First-principles data

* C10H6Al2F4N4 (space group C2/m): r²SCAN+D3(BJ) computed bandgap energy 3.92 eV
* trigonal Zn2SnPbW2O12 (space group P-3): evGW0@r²SCAN computed bandgap energy 2.61 eV
* Au (space group Fm-3m), +2.4% uniaxial strain along [110]: HSEsol computed bandgap energy 0.00 eV; vs experiment: unstrained Au (Fm-3m): band gap = 0 eV (a metal, no gap)
* orthorhombic MoRh5 (space group Cmmm): PBEsol+SOC computed bandgap energy 0.00 eV
* trigonal BaSn2Te3 (space group P-3m1): HSE computed bandgap energy 0.97 eV
* monoclinic Li2AgTaSeS3 (space group Cm), Cm ordering, 100% unlike pairs: r²SCAN computed bandgap energy 2.50 eV
* ZnAl2SnO6 (space group R3), R3 order with 100% unlike pairs: HSE computed bandgap energy 4.59 eV
* MgGa2S2Se2 (space group P1): HSE computed bandgap energy 3.26 eV
* rhombohedral LaAlGa2O6 (space group R-3): GGA-PBEsol computed bandgap energy 3.78 eV
* rhombohedral Ca4HgPb2 (space group R-3m): HSE (remark: doubtful: the gap is so narrow that the bands may be crossed or inverted) computed bandgap energy 0.04 eV
* rhombohedral Mo4ReS6Te4 (space group R3m): r²SCAN+D3(BJ) computed bandgap energy 0.00 eV
* monoclinic Na5AgAs2S8 (space group Pm), -0.75% strain applied along the [010] axis: mBEEF computed bandgap energy 2.21 eV
* CoAgCu2 (space group P2/m): optB86b-vdW computed bandgap energy 0.00 eV
* orthorhombic Nb2WReS8 (space group Pmm2), Pmm2 ordering, 0% unlike pairs: rev-vdW-DF2 computed bandgap energy 0.00 eV
* monoclinic PbHg2S3 (space group Cc): HSE computed bandgap energy 1.76 eV
* orthorhombic Cd2HfZrN4 (space group Cmmm): LDA computed bandgap energy 0.00 eV
* rhombohedral Y2AsPO6 (space group R3m), with the lattice vectors of Sc2AsPO6: HSE computed bandgap energy 5.07 eV
* La2Li3AlSn4 (space group P-4m2), on the lattice of La2Ag3AlSn4: r²SCAN computed bandgap energy 0.00 eV
* tetragonal Fe5Co2Pt (space group I-4m2): PBEsol+DMFT computed bandgap energy 0.00 eV
* cassiterite (SnO2): HISS computed bandgap energy 4.39 eV; vs experiment: band gap = 3.7 eV (n-type)
* tetragonal TiRu5Al4 (space group P4/mmm), at 5 GPa: HSE computed bandgap energy 0.00 eV
* orthorhombic Lu2S3 (space group Pnma): HSE06+D3(BJ) computed bandgap energy 1.45 eV; vs experiment: Lu2S3 (R-3c): band gap = 3.2 eV
* tetragonal SrCaSe4 (space group P4/nbm): GW (G0W0 from r²SCAN) computed bandgap energy 1.97 eV
* C12H12Cl4AuN2 (space group P-1): rev-vdW-DF2 (remark: doubtful: a missing or small moment may come from starting with too little spin, or none) computed bandgap energy 0.00 eV